When MnV2O6 (P-31m) is calculated with r2SCAN+U (remark: Some of its fitted couplings may be false, so none of these values can be relied on), the Néel transition temperature is 74 K, the mean-field transition temperature T_MF is 97 K, the paramagnetic Curie temperature θ_p is 56 K, the spin-wave bandwidth is 14 meV, the maximum magnon velocity is 2.6 km s⁻¹ and the spin-wave velocity along the slowest direction is 1.8 km s⁻¹. Experimentally, MnV2O6 (C2/m) has a Néel temperature of 20 K (for Mn, of the Mn moments, from magnetisation measurements, on a polycrystal). We ran r2SCAN on AgCrTiS4 (P2, no. 3) and found that its Néel transition temperature is 47 K, its mean-field transition temperature T_MF is 73 K, its paramagnetic Curie temperature θ_p is 31 K, its spin-wave bandwidth is 17 meV, its maximum magnon velocity is 3.5 km s⁻¹ and its spin-wave velocity along the slowest direction is 1.8 km s⁻¹. When Cu2CrSiS4 (I-42m, no. 121) is calculated with r2SCAN, the Néel transition temperature is 11 K, the mean-field transition temperature T_MF is 27 K, the paramagnetic Curie temperature θ_p is -55 K, the spin-wave bandwidth is 5.3 meV and the maximum magnon velocity is 3.1 km s⁻¹. We ran r2SCAN+U on NaLaNiWO6 (P2_1/m, no. 11) and found that its Néel transition temperature is 21 K, its mean-field transition temperature T_MF is 26 K, its paramagnetic Curie temperature θ_p is -23 K, its spin-wave bandwidth is 7.2 meV, its maximum magnon velocity is 4.6 km s⁻¹ and its spin-wave velocity along the slowest direction is 3.4 km s⁻¹. We ran r2SCAN+U on La2CoRuO8 (P-1) and found that its Néel transition temperature is 19 K, its mean-field transition temperature T_MF is 38 K, its paramagnetic Curie temperature θ_p is -28 K, its spin-wave bandwidth is 29 meV, its maximum magnon velocity is 3.1 km s⁻¹ and its spin-wave velocity along the slowest direction is 1.0 km s⁻¹. When double perovskite Ba2MnWO6 (Fm-3m) is calculated with r2SCAN+U, the Néel transition temperature is 8.9 K, the mean-field transition temperature T_MF is 16 K, the paramagnetic Curie temperature θ_p is -51 K and the spin-wave bandwidth is 3.4 meV. In experiments on it, the Néel temperature is 7.5 K (double perovskite) and the Curie-Weiss temperature is -64 K (double perovskite). We ran r2SCAN on CaFeRhC2 (I-4m2) and found that its Néel transition temperature is 87 K, its mean-field transition temperature T_MF is 191 K and its paramagnetic Curie temperature θ_p is -198 K. When Tl3TcF7 (Cm) is calculated with r2SCAN+rVV10, the Néel transition temperature is 1.3 K, the mean-field transition temperature T_MF is 2.4 K, the paramagnetic Curie temperature θ_p is -4.8 K, the spin-wave bandwidth is 0.63 meV, the maximum magnon velocity is 0.40 km s⁻¹ and the spin-wave velocity along the slowest direction is 0.09 km s⁻¹. We ran r2SCAN on Y3Co (Pnma, no. 62) (remark: With all its spins parallel, the crystal lies 19 meV per spin above this order in r2SCAN, which is far less than in the model. So its spins don't follow the model, and none of these values can be relied on) and found that its Néel transition temperature is 141 K, its mean-field transition temperature T_MF is 187 K, its paramagnetic Curie temperature θ_p is -135 K, its spin-wave bandwidth is 115 meV, its maximum magnon velocity is 52 km s⁻¹ and its spin-wave velocity along the slowest direction is 35 km s⁻¹. We ran r2SCAN+U on FeNbO3F (P2_1/m, no. 11) and found that its Néel transition temperature is 13 K, its mean-field transition temperature T_MF is 20 K, its paramagnetic Curie temperature θ_p is 7.0 K, its spin-wave bandwidth is 3.6 meV, its maximum magnon velocity is 0.71 km s⁻¹ and its spin-wave velocity along the slowest direction is 0.37 km s⁻¹. When cobalt carbonate (Pnma, no. 62) is calculated with r2SCAN+U, the Néel transition temperature is 39 K, the mean-field transition temperature T_MF is 60 K, the paramagnetic Curie temperature θ_p is -52 K, the spin-wave bandwidth is 11 meV, the maximum magnon velocity is 5.6 km s⁻¹ and the spin-wave velocity along the slowest direction is 2.1 km s⁻¹. In the lab, CoCO3 (R-3c) shows a Néel temperature of 17.5 K (canted antiferromagnet with weak ferromagnetism, magnetization measurements) and a Curie-Weiss temperature of -52 K. When CsCrSnSe4 (Pm, no. 6) is calculated with r2SCAN+rVV10, the Néel transition temperature is 87 K, the mean-field transition temperature T_MF is 204 K, the paramagnetic Curie temperature θ_p is 27 K, the spin-wave bandwidth is 58 meV and the maximum magnon velocity is 15 km s⁻¹.